Simulation summary

With r2SCAN meta-GGA, we obtain for a neutral Ru vacancy in Ba3Ru2BiO9 (P-3m1) (supercell of 30 atoms) a DOS near EF (about ±0.4 eV) of 0.559 states/eV per atom.
Calculations on L12 TiAl3 (Pm-3m) with WC yield a DOS near EF (about ±0.4 eV) of 0.574 states/eV per atom.
Calculations on CsNa4LiBi2 (P3m1) with DFT (PBEsol) yield a Debye temperature (elastic) of 126.5 K.
Calculations on Ga incorporated on the Si sublattice (site 2 of 4) in Pd3NiSi4 (Pm) (1 of 16 replaced) with r2SCAN meta-GGA yield a substitution energy E_sub of -0.3 eV.
Calculations on Nb incorporated on the Ti sublattice in TiTaCr4 (F-43m) (1 of 4 replaced) with WC yield a DOS near EF (about ±0.4 eV) of 0.868 states/eV per atom.
Calculations on P incorporated on the O sublattice (site 4 of 4) in SrVSi2O7 (Cmcm) (1 of 28 replaced) with vdW-DF2 yield a total spin moment ms of the cell of 3 μ_B and a highest spin moment of any atom of 0.959 μ_B.
Calculations on chalcopyrite In0.5Ga0.5Sb with DFT (PBEsol) yield a shear modulus (VRH average) of 25.09 GPa, a modulus of elasticity (Hill average) of 63.87 GPa, an elastic stiffness coefficient c11 of 70.32 GPa, an elastic stiffness coefficient c12 of 35.40 GPa, an elastic stiffness coefficient c13 of 35.40 GPa and an elastic stiffness coefficient c33 of 68.95 GPa.
With vdW-DF2, we obtain for Y2SiS (I41/amd) a DOS near EF (about ±0.4 eV) of 0.249 states/eV per atom.
Calculations on AuCu (R-3m) with r2SCAN meta-GGA yield an atomic volume of 15 Å3/atom. When AuCu (P4/mmm) is measured, the volume is 14.39 Å³/atom (diffraction).
Calculations on L12 Ni3Si with r2SCAN+rVV10 yield a DOS near EF (about ±0.4 eV) of 0.595 states/eV per atom.
With HSE06 hybrid DFT, we obtain for the (110) La2AsSe surface (P4/mmm) (9.1-Å-thick slab) a computed band gap Eg of 0.0 eV.
Calculations on the (110) AgCu2Al surface (P4mm) (4.3-Å-thick slab) with DFT-LDA yield a work function of 4.9 eV.
Calculations on Rb3LiAg2Sb2 (Pm) with r2SCAN meta-GGA yield an atomic volume of 35 Å3/atom.
Calculations on Cd3SSeTe (P63mc) with PET-OMAD-S (machine-learned potential) yield a minimum optical phonon frequency ω_min at the Γ point (imaginary modes negative) of 11.86 1/cm.
With r2SCAN meta-GGA, we obtain for a (100) film of Ti2Nb3Ru5 (t_film ≈ 13 Å, surface ∥ parent {211}_cubic, outermost Ru → Co) a DOS near EF (about ±0.2 eV) of 0.599 states/eV per atom.
Calculations on the (010) surface of Hg2Zn2S3Se (Cm) (4.0 Å film) with r2SCAN+SOC (remark: doubtful: it includes the strain energy of another functional's geometry) yield a surface formation energy of 0.2 J/m2.
With HSE06 hybrid DFT, we obtain for the (100) PbO2 surface (Pnma) (16.3-Å-thick slab) (remark: doubtful: this k-mesh is coarse for a metal) a VBM depth below vacuum of 7.8 eV.
With DFT (PBEsol), we obtain for the (010) LiCaGaN2 surface (P21/c) (10.3-Å-thick slab) a surface formation energy of 1.4 J/m2.
Calculations on Fe incorporated on the Au sublattice (next to 9 Au and 3 Sn) in Au5Sn (R32) (1 of 20 replaced) with TASK yield a DOS near EF (about ±0.4 eV) of 0.312 states/eV per atom, a spin polarisation of the electronic states near the Fermi level of -28.28 %, a total spin moment ms of the cell of 3.6 μ_B and a highest spin moment of any atom of 3.452 μ_B.
Calculations on the (110) Ba2AuSb surface (Fm-3m) (11.5-Å-thick slab) with r2SCAN+D3(BJ) yield a conduction band minimum below the vacuum level of 2.4 eV.
Calculations on P incorporated on the Te sublattice in PtTe (R-3m) (1 of 26 replaced) with r2SCAN meta-GGA (remark: doubtful: it includes the strain energy of another functional's geometry) yield a substitution energy E_sub of 0.2 eV.
Calculations on Mg incorporated on the In sublattice (next to 5 Te) in ordered In2S0.5SeTe1.5 (Cm) (1 of 12 replaced) with rVV10 yield a DOS near EF (about ±0.4 eV) of 0.278 states/eV per atom.
Calculations on LiFeTi2O6 (R3) with HSE06 hybrid DFT (remark: not the ground state) yield a computed largest energy gap near the Fermi level of 3.666 eV, a computed HOMO-LUMO energy gap ΔEHL of 3.666 eV and a highest spin moment of any atom of 4.161 μ_B.
Calculations on a neutral F vacancy in ordered In0.5Ga0.5F3 (P-31c) (48-atom supercell, referenced to the pure elements) with BEEF-vdW (remark: doubtful: it includes the strain energy of another functional's geometry) yield a formation enthalpy of 4.9 eV.
Calculations on Sb substituting for Cd in CdZn4SeTe4 (Cm) (1 in 5) with N12 (remark: doubtful: it includes the strain energy of another functional's geometry) yield a substitution energy E_sub of 2.4 eV.
With DFT (PBEsol), we obtain for the (100) KHSe3 surface (P-1) (18.9-Å-thick slab) a surface formation energy of 0.2 J/m2.
With r2SCAN+rVV10, we obtain for SrRuAgP (P4/nmm) a DOS near EF (about ±0.2 eV) of 0.444 states/eV per atom.
With DFT (PBEsol), we obtain for LaPdPt3Al3 (P2/m) a DOS near EF (about ±0.4 eV) of 0.388 states/eV per atom and a ΔE_mix vs. R-3m LaPt4Al3 and R-3m LaPd4Al3 of 22.17 meV per atom.
Calculations on K2Ba2Hg2BiSb (P-4m2) with r2SCAN meta-GGA yield an atomic volume of 37 Å3/atom.
Calculations on the (100) surface of Ti3CN2 (P4/nmm) (9.0 Å film) with r2SCAN meta-GGA yield a computed band gap Eg of 0.0 eV.
With MACE-MPA-0+D3(BJ) (machine-learned potential), we obtain for ordered Mg0.4Cd0.4Hg0.2Se0.2Te0.8 (Cm) a shear modulus (VRH average) of 12.02 GPa, a modulus of elasticity (Hill average) of 32.72 GPa, an ω_max(Γ) of the simulation cell of 276.6 1/cm, a ΔE_mix vs. Imm2 Cd4HgSeTe4 and Imm2 Mg4HgSeTe4 of 7.041 meV per atom, a Poisson's ratio (Hill) of 0.361 and a vL (polycrystal) of 3.219 km/s.
Calculations on a neutral Fe vacancy (site 4 of 6) in Fe13Ga9 (C2/m) (supercell of 44 atoms) with BEEF-vdW yield a DOS near EF (about ±0.4 eV) of 0.763 states/eV per atom, a spin polarisation of the electronic states near the Fermi level of -46.23 %, a total spin moment ms of the cell of 54.02 μ_B and a highest spin moment of any atom of 2.406 μ_B.